Task: estimate the PBEsol result for InAlPAs [Pmm2] (on the lattice of InGaPAs).
Answer: calculated smallest direct gap 1.028 eV

Q: What does PBE give for InGaO3 [Cm] (+0.75% shear strain between [010] and [100])?
A: The calculated smallest direct gap is 1.111 eV.
Measurements on unstrained InGaO3 (β-Ga2O3 type, C2/m) find a band gap of 3.3 eV (approximate).

Q: What does PBE0@PBE give for YBi2O4Cl [P4/mmm]?
A: The calculated smallest direct gap is 3.441 eV.

Task: estimate the r2SCAN result for W4SSe7 [P3m1].
Answer: calculated smallest direct gap 1.194 eV

Q: What does PBE give for BaTiO3 [P63/mmc]?
A: The calculated smallest direct gap is 1.665 eV.
Experimentally, BaTiO3 (P4mm) has a smallest direct gap of 3.05 eV (298 K, optical absorption).

Task: estimate the HSE06@PBE result for NaLiNb2O6 [R3] (+2% biaxial strain in the (11-20) plane).
Answer: calculated smallest direct gap 4.963 eV

Q: What does LDA give for Bi3AsSeTe5 [Cm] (on the lattice of Bi3SbSeTe5)?
A: The calculated smallest direct gap is 0.166 eV.

Task: estimate the HSE06@PBE result for La3Al3N2O6 [Cm].
Answer: calculated smallest direct gap 3.804 eV

Task: estimate the PBEsol result for HfZr3O8 [I-42m] (-1% uniaxial strain along [110]).
Answer: calculated smallest direct gap 4.168 eV

Q: What does HSE06 give for MgTiS3 [P1] (+1.5% shear strain between [100] and [010]) (remark: doubtful: the differences between the cells may be largely numerical noise or rounding)?
A: The calculated smallest direct gap is 0.945 eV.

Q: What does mBJ give for GeSiO4 [P21] (+1.5% biaxial strain in the (001) plane)?
A: The calculated smallest direct gap is 6.399 eV.

Q: What does HSE06@PBE give for hexagonal BN (+1% biaxial strain in the (0001) plane)?
A: The calculated smallest direct gap is 4.761 eV.
Experiment gives BN (hexagonal (layered), P63/mmc) a smallest direct gap of 6.42 eV (film, 300 K, photocurrent excitation spectroscopy).